First-principles data

Formula, Symmetry, Case, measured, Method, Remark, Result
rhombohedral Li₂MoO₆Ti, No. 146, -, -, r²SCAN+U, -, V/N 10.0 Å³/atom
orthorhombic BiO₃Sc, No. 33, -, -, hybrid DFT (HSE06), -, calculated band gap Eg 4.20 eV
orthorhombic CuK₃Si₂Sn₂, No. 59, -, -, hybrid DFT (HSE06), -, calculated band gap Eg 0.98 eV
rhombohedral In₄LiP₃STe, No. 160, (11-26) face, -, r²SCAN+rVV10, -, γ_surf 0.66 J/m²
ζ-N₃Ti₄, -, -, -, "r²SCAN, from the Fermi surface", -, mean plasma frequency 3.53 eV
monoclinic Ag₂CsGaRb₂S₃Se, No. 14, temperature: 300, -, Boltzmann equation in r²SCAN+rVV10, -, r2SCAN+vdW average phonon linewidth-to-frequency ratio at 300 K 10.5 %
Co3Ge2As, P-62m, -, -, DFT (r2SCAN), the magnetic order is undecided, magnetic moment per atom 0.00 μ_B/atom
monoclinic Li₂N₄WZr, No. 7, -, -, DFT (r2SCAN), -, volumetric mass density 5.83 g cm⁻³; E_compound − E_competing phases 3 meV/atom; atomization energy per atom 5.62 eV atom⁻¹
TaMoO4, Cmmm, -, -, r²SCAN+U, -, calculated minimum vertical gap between the valence and conduction bands 1.47 eV
LiSr6Mg23, Fm-3m, -, -, DFT (r2SCAN), -, magnetic moment per atom 0.00 μ_B/atom
orthorhombic B₄MoRu, No. 51, -, -, DFT (r2SCAN), -, bulk modulus B 306 GPa
NaRhGe2O6, P-31m, temperature: 300, -, "Boltzmann equation in PET-MAD, on a structure that the potential relaxed and DFT didn't", -, "MLIP-BTE ratio of four-phonon to total scattering for heat-conducting modes at T = 300 K 12.6 %; phonon mean free path at which the normalized cumulative κL reaches 0.5 (BTE with an MLFF, T = 300 K) 10.4 nm; BTE-calculated a-axis lattice thermal conductivity κL at T = 300 K using a machine learning potential (MLP) 7.67 W/(m·K); κL along b at 300 K (BTE, MLIP) 7.67 W/(m·K); lattice thermal conductivity along [001] at 300 K obtained by solving the BTE with MLIP force constants 0.70 W/(m·K)"
tetragonal Au₄CsGa₄, No. 87, -, -, "r²SCAN, from the Fermi surface", -, mean plasma frequency 3.54 eV
rhombohedral CdGe₆Te₇, No. 146, "temperature: 600, bands: hse06, carriers: holes, doping: 19", -, perturbation theory (r²SCAN), -, clamped-ion permittivity ε∞ used for AMSET transport calculations 34.5
hexagonal InPd, No. 191, -, "InPd (Pm-3m): formation enthalpy = -122.8 kJ/mol (powder, 320 K, liquid-tin solution calorimetry)", r²SCAN+rVV10, -, E_f -0.54 eV atom⁻¹
wurtzite AlN, P63mc, "temperature: 300, grain: 20", thermal conductivity = 170 W/(m K) (packaging ceramic), r²SCAN+rVV10, -, "κL,c(300 K) from DFT (r2SCAN) + phonon BTE 320.46 W/(m·K)"
orthorhombic Nb₂SbTe₆Ti, No. 42, -, -, DFT (r2SCAN), -, volumetric mass density 7.68 g cm⁻³; E_compound − E_competing phases 57 meV/atom; atomization energy per atom 3.90 eV atom⁻¹
Cs5RbIn2Bi2As2, C2/m, start: r²SCAN, -, GW (G0W0@r²SCAN), -, calculated band gap Eg 1.17 eV
tetragonal RuSi₄TiV₁₀, No. 121, -, -, DFT (r2SCAN), -, volumetric mass density 6.18 g cm⁻³; E_compound − E_competing phases 50 meV/atom; atomization energy per atom 5.32 eV atom⁻¹; electronic density of states at the Fermi level N(EF) 1.06 per eV per atom
tetragonal Ga₃Ir, No. 136, -, "formation enthalpy = -165 kJ/mol, or -0.427 eV/atom (298 K, direct synthesis calorimetry)", DFT (r2SCAN), -, E_f -0.38 eV atom⁻¹
Pb2GeTa4O13, P1, -, -, G0W0@r²SCAN (with r²SCAN's spin-orbit coupling added), -, "calculated direct bandgap Eg,dir (G0W0 with SOC) 4.02 eV; calculated G0W0+SOC direct–fundamental gap difference 0.04 eV"
monoclinic Ga₂Hf₅O₁₆Sc₂, No. 12, (001) face, -, DFT (r2SCAN), -, γ_surf 0.93 J/m²
cubic BeSe₄Zn₃, No. 215, (110) face, -, DFT (r2SCAN), -, γ_surf 0.44 J/m²
trigonal Al₂Ga₃La₃O₁₄Sn, No. 150, -, -, Boltzmann equation in r²SCAN, -, "wave-like tunneling fraction of the lattice thermal conductivity at 300 K from the Boltzmann transport equation with r2SCAN 46.00 %; r2SCAN anisotropy ratio (max/min) of the lattice thermal conductivity κL at 300 K 1.6; smallest principal value of the lattice thermal conductivity tensor at 300 K calculated with the r²SCAN functional 1.10 W/(m·K); mean phonon Γ/ω (r2SCAN, 300 K) 4.6 %; κl,avg (300 K, phonon BTE, r2SCAN) 1.33 W/(m·K)"